Ga2Sc4O [#139] by r2SCAN+rVV10 → bulk modulus 96 GPa
In2Sc [#65], (131) slab by r2SCAN+rVV10 → work function 4.13 eV
URh2O6 [#136] by r²SCAN → density 8.43 g/cm³, energy above competing phases -43 meV/atom, cohesive energy 5.70 eV/atom
GdMn2O5 [Pbam] by r2SCAN+U → net magnetic moment 0.00 μB per atom
WTiO4 [#10] by r2SCAN+U → bulk modulus 242 GPa
In3CuCa [#62] by r²SCAN → net magnetic moment 0.00 μB per atom
Sc2CuKSe4 [#63], (110) slab by r2SCAN+rVV10 → surface energy 0.63 J/m²
Cu3Pt2Sm [#191], (21-31) slab by r²SCAN → work function 4.18 eV
GaAgTeSe [#24], (102) slab by r²SCAN → surface energy 0.32 J/m²
Cu4BaS4 [#87] by r2SCANh → theoretical band gap 0.00 eV
Cu3Ni3Ti2 [#155] by r²SCAN → theoretical band gap 0.00 eV
ordered Mg0.25Zn0.75O [#8] by DD-RSH-CAM with spin-orbit coupling → theoretical band gap 4.73 eV [measured: Mg0.25Zn0.75O (alloy, wurtzite, P63mc): band gap 3.8 eV (film, 300 K, optical absorption)]
CsGeTaS5 [P-1] by r²SCAN → formation energy -1.03 eV per atom
FeKAs2O7 [#2] by r2SCAN+rVV10 → shear modulus 31 GPa, Young's modulus 76 GPa
Sc2O5Te [#14] by r²SCAN → electronic permittivity by r2SCAN 4.06
RuNiLu [#74] by r²SCAN → density 11.80 g/cm³, energy above competing phases 5 meV/atom, cohesive energy 5.52 eV/atom, states at Fermi level 0.87 per eV per atom
Te17Se12 [#1] by a search for surface states (r2SCAN+rVV10) (remark: may differ on a face or cut of like energy) → theoretical semilocal surface band gap 0.00 eV
Ta2HfC3 [#71] by r2SCAN+rVV10 → bulk modulus 314 GPa
Ni4Nb5P4 [#87], face: (0 0 1) by a learned potential, on slabs that it relaxed and DFT didn't → mean surface energy of the equilibrium shape, from slabs that a learned potential relaxed and DFT didn't 2.53 J/m², share of the equilibrium shape on its main form of face, from slabs that a learned potential relaxed and DFT didn't 24 %, flatness of the equilibrium shape, from slabs that a learned potential relaxed and DFT didn't 1, elongation of the equilibrium shape, from slabs that a learned potential relaxed and DFT didn't 1.03, sphericity of the equilibrium shape, from slabs that a learned potential relaxed and DFT didn't 0.96, share of the equilibrium shape on {001}, from slabs that a learned potential relaxed and DFT didn't 3.1 %
Sn3Zr5S [#193] by r²SCAN → elongation of the equilibrium shape 1, flatness of the equilibrium shape 1.21, share of the equilibrium shape on its main form of face 50.3 %, mean surface energy of the equilibrium shape 1.55 J/m², formation energy of a 5 nm particle -0.730 eV per atom, sphericity of the equilibrium shape 0.96
Ni3ZnB4O10 [#1] by r2SCAN+U → net magnetic moment 0.00 μB per atom
V3TmO9 [#15] by HSE06 (remark: 4f levels left out) → theoretical least direct gap 4.29 eV
SnV72Ge23N24 [#42] by r²SCAN (remark: the magnetic order is undecided) → net magnetic moment 0.01 μB per atom
La5Pb3 [P63/mcm] by r2SCAN+rVV10 → density 7.82 g/cm³, energy above competing phases 1 meV/atom, cohesive energy 4.55 eV/atom, states at Fermi level 0.51 per eV per atom